Computed values

We ran PET-OMat-S (machine-learned potential) on HfSnGe2 (#156) (remark: without LO-TO splitting) and found that its top optical phonon is 220 cm⁻¹. When SnCdNa2S4 (#82) (sheared by +1.12% between the [110] and [001] axes) is calculated with r²SCAN (remark: without LO-TO splitting), the top optical phonon is 349 cm⁻¹. When TiCuAl4 (I4/mmm) is calculated with PET-MAD-S 1.6 (machine-learned potential) (remark: without LO-TO splitting), the top optical phonon is 382 cm⁻¹. When La3SnO (Pm-3m) (+1.6% biaxial strain in the (001) plane, other dimensions held) is calculated with GGA-PBEsol (remark: without LO-TO splitting), the top optical phonon is 351 cm⁻¹. When SnGaCa2 (#123) is calculated with HSE06 (remark: without LO-TO splitting), the top optical phonon is 208 cm⁻¹. We ran r²SCAN on Al4InPAs4 (#44) (remark: without LO-TO splitting) and found that its top optical phonon is 426 cm⁻¹. When CuAgSrSi2 (#119) is calculated with GGA-PBEsol (remark: without LO-TO splitting), the top optical phonon is 375 cm⁻¹. When rhombohedral aluminum carbide ((10-10) in-plane biaxial strain of +1%) is calculated with r²SCAN (remark: without LO-TO splitting), the top optical phonon is 860 cm⁻¹. In experiments on unstrained Al4C3 (R-3m), the highest zone-centre phonon is 864.4 cm⁻¹ (powder, Raman). When HfZrBa2O6 (#225) is calculated with GGA-PBEsol (remark: without LO-TO splitting), the top optical phonon is 806 cm⁻¹. When Ga4BAs5 (#119) (uniaxial strain ε = +1% along [100]) is calculated with r²SCAN (remark: without LO-TO splitting), the top optical phonon is 573 cm⁻¹. We ran GGA-PBEsol on GaPt2Ag4Si (#187) (remark: without LO-TO splitting) and found that its top optical phonon is 285 cm⁻¹. We ran PET-OMAD-S (machine-learned potential) on CuCo2Nb (#225) (biaxially strained by +1.5% in the (001) plane, cell otherwise fixed) (remark: without LO-TO splitting) and found that its top optical phonon is 226 cm⁻¹.